rhombohedral MgZnSi2O6 (R3) was studied in HSE06@PBE, where its computed max. energy gap near EF equals 6.921 eV and its computed energy separation between the highest filled and lowest empty states equals 6.921 eV.

Within AM05, a neutral O vacancy (site 3 of 8) in HfTiZr2Si4O16 (C2) (24-atom cell) is found to have a computed max. energy gap near EF of 1.109 eV and a computed energy separation between the highest filled and lowest empty states of 0.994 eV.

Hf_Si^× (site 2 of 2) in tetragonal HfZrSi2O8 (I-4) (24-site supercell) was studied in r2SCAN, where its computed max. energy gap near EF equals 4.906 eV and its computed energy separation between the highest filled and lowest empty states equals 4.906 eV.

Se_P (site 2 of 3) in rhombohedral Al4P3As (R3m) (site fraction 1/12) was studied in PBE+D4 (remark: doubtful), where its computed max. energy gap near EF equals 0.958 eV.

Within PBEsol, In_Cd in cubic CdS (F-43m) (site fraction 1/16) is found to have a computed max. energy gap near EF of 0.900 eV and a computed energy separation between the highest filled and lowest empty states of 0.000 eV. When undoped CdS (sphalerite, F-43m) is measured, the band gap is 2.42 eV (298 K).

Within PBE+D3(BJ), v_Ge^× in tetragonal GeO2 (I41/amd) (30-site supercell) is found to have a computed max. energy gap near EF of 1.787 eV and a computed energy separation between the highest filled and lowest empty states of 0.000 eV. In the lab, undoped GeO2 (rutile, P42/mnm) shows a band gap of 4.6 eV (single crystal, spectroscopic ellipsometry).

Within LDA, Cd_Zn^× in rhombohedral Zn3CdCl8 (zinc cadmium chloride) (R-3m) (24-site supercell) is found to have a computed max. energy gap near EF of 4.017 eV and a computed energy separation between the highest filled and lowest empty states of 4.017 eV.

tetragonal ZnCr2O4 (zinc chromium oxide) (I41/amd) was studied in r2SCAN, where its computed max. energy gap near EF equals 2.353 eV and its computed energy separation between the highest filled and lowest empty states equals 2.353 eV.

Within HSE06@PBE, monoclinic SiSe2 (C2/c) is found to have a computed max. energy gap near EF of 2.607 eV and a computed energy separation between the highest filled and lowest empty states of 2.607 eV. Measurements on SiSe2 (phase not stated) find a band gap of 2.4 eV.

Within HSE06+D3(BJ), Mg_i^× in rhombohedral Mg2CdZn3O6 (magnesium cadmium zinc oxide) (R3) (24-site supercell) is found to have a computed max. energy gap near EF of 1.713 eV and a computed energy separation between the highest filled and lowest empty states of 0.712 eV.

Within PBE, F_i^× in monoclinic ZrHf2N4 (zirconium hafnium nitride) (Pm) (28-site supercell) is found to have a computed max. energy gap near EF of 1.866 eV and a computed energy separation between the highest filled and lowest empty states of 0.272 eV.

Within HSE06@PBE, trigonal Al4Se3S (P3m1) is found to have a computed max. energy gap near EF of 1.829 eV and a computed energy separation between the highest filled and lowest empty states of 1.829 eV.

Within LDA, Cd_Ga (site 3 of 3) in trigonal GaAlAs2 (gallium aluminum arsenide) (P3m1) (site fraction 1/9) (remark: doubtful) is found to have a computed max. energy gap near EF of 0.672 eV.

V_O^× (next to 6 Li and 1 Ti) in hexagonal Li8TiO6 (lithium titanium oxide) (P63cm) (30-site supercell) was studied in PBE, where its computed max. energy gap near EF equals 1.847 eV and its computed energy separation between the highest filled and lowest empty states equals 1.688 eV.

Within rSCAN, cubic Li3NbS4 (lithium niobium sulfide) (P-43m) is found to have a computed max. energy gap near EF of 3.109 eV and a computed energy separation between the highest filled and lowest empty states of 3.109 eV.

Within HSE06@PBE, rhombohedral Li2O (lithium oxide) (R-3m) (+1.6% biaxial strain in the (111) plane) is found to have a computed max. energy gap near EF of 6.577 eV and a computed energy separation between the highest filled and lowest empty states of 6.577 eV. In experiments on unstrained Li2O (Fm-3m), the optical gap is 6.6 eV (optical absorption).

Mg_i^× in trigonal Mg2Zn4Se3Te3 (P3m1) (36-site supercell) was studied in PBE+D3, where its computed max. energy gap near EF equals 0.490 eV and its computed energy separation between the highest filled and lowest empty states equals 0.490 eV.

A sheet of Bi3SbTe6 was studied in PBE0@PBE, where its computed max. energy gap near EF equals 1.823 eV and its computed energy separation between the highest filled and lowest empty states equals 1.823 eV.

Within PBE+D3(BJ), a neutral In-on-Ga antisite in InGaO3 (R3c) (40-atom cell) is found to have a computed max. energy gap near EF of 1.524 eV and a computed energy separation between the highest filled and lowest empty states of 1.524 eV. Experimentally, undoped InGaO3 (β-Ga2O3 type, C2/m) has a band gap of 3.3 eV (approximate).

V_Si^× in tetragonal SnSiO4 (P-421m) (24-site supercell) was studied in HSE06, where its computed max. energy gap near EF equals 1.924 eV, its computed energy separation between the highest filled and lowest empty states equals 0.370 eV, its net spin magnetic moment per cell equals 4 μ_B and its maximum atom-resolved spin moment equals 0.626 μ_B.

Ga2TeSe (R3m) (under -1.2% of biaxial strain in the (0001) plane (on the ordered crystal's own axes)) was studied in LDA, where its computed max. energy gap near EF equals 0.245 eV and its computed energy separation between the highest filled and lowest empty states equals 0.245 eV. When GaTe0.5Se0.5 (alloy, monoclinic, C2/m) is measured, the band gap is 1.8 eV (nanostructure, photoluminescence).

Within LDA, tetragonal Hf3TiO8 (hafnium titanium oxide) (I-42m) is found to have a computed max. energy gap near EF of 3.276 eV and a computed energy separation between the highest filled and lowest empty states of 3.276 eV.

A neutral Sb vacancy (site 2 of 3) in BiSb3Se6 (Cm) (30-atom cell) was studied in r²SCAN+D3(BJ), where its computed max. energy gap near EF equals 0.380 eV and its computed energy separation between the highest filled and lowest empty states equals 0.000 eV.

Within PBE+D3(BJ), Si_Bi (site 3 of 4) in monoclinic Bi4I3Br (Cm) (site fraction 1/12) is found to have a computed max. energy gap near EF of 0.237 eV and a computed energy separation between the highest filled and lowest empty states of 0.086 eV.